First-principles data

* FePt4Pd [P4/mmm]: DFT (PBEsol) atomic volume 14.4 A^3/atom
* Y₂Se₃ [R3̄c]: MACE-MPA-0 (machine-learned potential) atomic volume 29.2 A^3/atom
* Zr₂Co₂Zn [C2/m]: r2SCAN meta-GGA atomic volume 15.6 A^3/atom
* ZrPt₆Zn₅ [Cmmm]: PET-OMAD-S (machine-learned potential) atomic volume 14.6 A^3/atom
* YZnSbO [P4/nmm]: r2SCAN meta-GGA atomic volume 19.5 A^3/atom
* CaRe₂O₈ [C2/m]: rVV10 atomic volume 16.0 A^3/atom
* Pd₂AgSb [Fm3̄m]: r2SCAN meta-GGA atomic volume 17.1 A^3/atom
* Be2SnSiAs4 [I-4]: PET-MAD-S 1.6 (machine-learned potential) atomic volume 20.6 A^3/atom
* V₆W₅Mo [Immm]: DFT (PBEsol) atomic volume 14.1 A^3/atom
* Sr₂CaRuO₆ [Fm3̄m]: SevenNet-0 (machine-learned potential) (remark: not the ground state) atomic volume 14.2 A^3/atom
* zinc-blende GaN [F-43m]: PBEsol+D3 atomic volume 11.7 A^3/atom; vs experiment: GaN (P63mc): volume = 11.52 Å³/atom (diffraction)
* TiCoRh [P2/c]: r2SCAN meta-GGA (remark: doubtful: it relaxed to a cell whose proportions differ from the given one's by over 8%) atomic volume 13.4 A^3/atom
* Cd₅SeTe₄ [Imm2]: HSE06 hybrid DFT atomic volume 34.0 A^3/atom
* Mn₂As [F4̄3m]: SevenNet-l3i5 (machine-learned potential) atomic volume 13.9 A^3/atom; vs experiment: Mn2As (P4/nmm): volume = 14.86 Å³/atom (diffraction)
* Y2LuScO6 [P-6m2]: r2SCAN meta-GGA atomic volume 14.1 A^3/atom
* AuInSn₂ [R3m]: r2SCAN meta-GGA atomic volume 26.6 A^3/atom
* Zn2SnS4 [P-42m]: PET-MAD-S 1.6 (machine-learned potential) atomic volume 22.3 A^3/atom
* La₅Ir₂ [C2/c]: DFT (PBEsol) atomic volume 28.9 A^3/atom
* La₂Sc₂N₂O₃ [Cm]: HSE06 hybrid DFT atomic volume 15.8 A^3/atom
* NbAuIn [P6₃/mmc]: PET-OMat-S (machine-learned potential) atomic volume 19.2 A^3/atom
* Ti₂Si₃Ge [C2]: r2SCAN meta-GGA atomic volume 14.4 A^3/atom
* Ba₃Au₃In₆SiGe₂ [Fmm2]: PET-OMat-S (machine-learned potential) atomic volume 26.5 A^3/atom
* TiTaO4 [P2/c]: r2SCAN meta-GGA atomic volume 11.2 A^3/atom
* Ag2TlAlS4 [I-4]: OFR2 atomic volume 22.9 A^3/atom
* Cd₃HgTe₄ [P3m1]: DFT (PBEsol) atomic volume 34.3 A^3/atom
* PdAgZnIn [F4̄3m]: GAM atomic volume 17.8 A^3/atom
* IrNiPd₄ [Amm2]: r2SCAN meta-GGA atomic volume 14.4 A^3/atom
* BaEuTi₂O₅ [I4mm]: r2SCAN meta-GGA atomic volume 13.5 A^3/atom
* KSmS2 [R-3m]: r2SCAN meta-GGA atomic volume 27.3 A^3/atom; vs experiment: volume = 26.78 Å³/atom (293 K, diffraction)
* CrPt₃ [P6₃/mmc]: r2SCAN+rVV10 atomic volume 14.6 A^3/atom; vs experiment: CrPt3 (Pm-3m): volume = 14.52 Å³/atom (diffraction)
* PdPt₃P₂Te₆ [C2/m]: DFT (PBEsol) atomic volume 22.4 A^3/atom
* Hf₄Ti₂SiGe₃ [Amm2]: optB88-vdW atomic volume 18.0 A^3/atom